First-principles data

According to DFT-HSE06, 1T-PtS2 (P-3m1) (remark: it relaxed far from the starting structure) has a calculated minimum direct band gap of 2.50 eV. According to HSE06+D3, Zn4Si2O7(OH)2·H2O (Imm2) has a calculated minimum direct band gap of 5.49 eV. According to G₀W₀@r²SCAN, MgS (F-43m) (on the r2SCAN structure) has a calculated minimum direct band gap of 5.55 eV. At the PBEsol-1/2 level, spinel Ge3N4 (on the r2SCAN structure) shows a calculated minimum direct band gap of 3.73 eV. As measured, CoCr2O4 (Fd-3m) has a band gap of 2.5 eV (single crystal, 10 K, optical conductivity onset from reflectivity). At the BEEF-vdW level, spinel CoCr2O4 shows a calculated minimum direct band gap of 0.96 eV. According to rVV10, NbI5 (P-1) has a calculated minimum direct band gap of 0.71 eV. According to B3LYP, sphene (CaTiSiO5) (C2/c) has a calculated minimum direct band gap of 4.99 eV. According to r²SCAN, corrected for spin-orbit coupling, AsSeI (P21/c) has a calculated minimum direct band gap of 1.81 eV. Measurements on SrB6 (Pm-3m) find a band gap of 1.0 eV (cubic hexaboride (CaB6 type), 20 K, ARPES). According to QSGW with the vertex, SrB6 (Pm-3m) (on the HSE06 structure) has a calculated minimum direct band gap of 0.85 eV. At the DFT-r2SCAN level, pyrite-type ZnS2 shows a calculated minimum direct band gap of 2.01 eV. When Zn3P2S8 (P-4n2) is measured, the band gap is 3.12 eV (optical). According to PBE+D3, Zn3P2S8 (P-4n2) has a calculated minimum direct band gap of 2.28 eV. When Li4GeS4 (Pnma) is measured, the band gap is 4.13 eV (orthorhombic). At the G₀W₀@r²SCAN, plus r²SCAN's shift by spin-orbit coupling level, thio-LISICON Li4GeS4 (on the r2SCAN structure) shows a calculated minimum direct band gap of 4.62 eV. At the CAM-B3LYP level, MnGeAs2 (I-42d) (on the r2SCAN structure) shows a calculated minimum direct band gap of 4.23 eV. When SrFe12O19 (P63/mmc) is measured, the smallest direct gap is 1.7 eV. At the PBE0 level, magnetoplumbite-type SrFe12O19 shows a calculated minimum direct band gap of 3.86 eV. According to DFT-HSE06, K2ReH9 (P-62m) has a calculated minimum direct band gap of 6.53 eV. Experiment gives CdSc2S4 (Fd-3m) an optical gap of 2.3 eV (spinel, optical absorption). At the evGW0 level, CdSc2S4 thiospinel (on the r2SCAN structure) shows a calculated minimum direct band gap of 2.70 eV.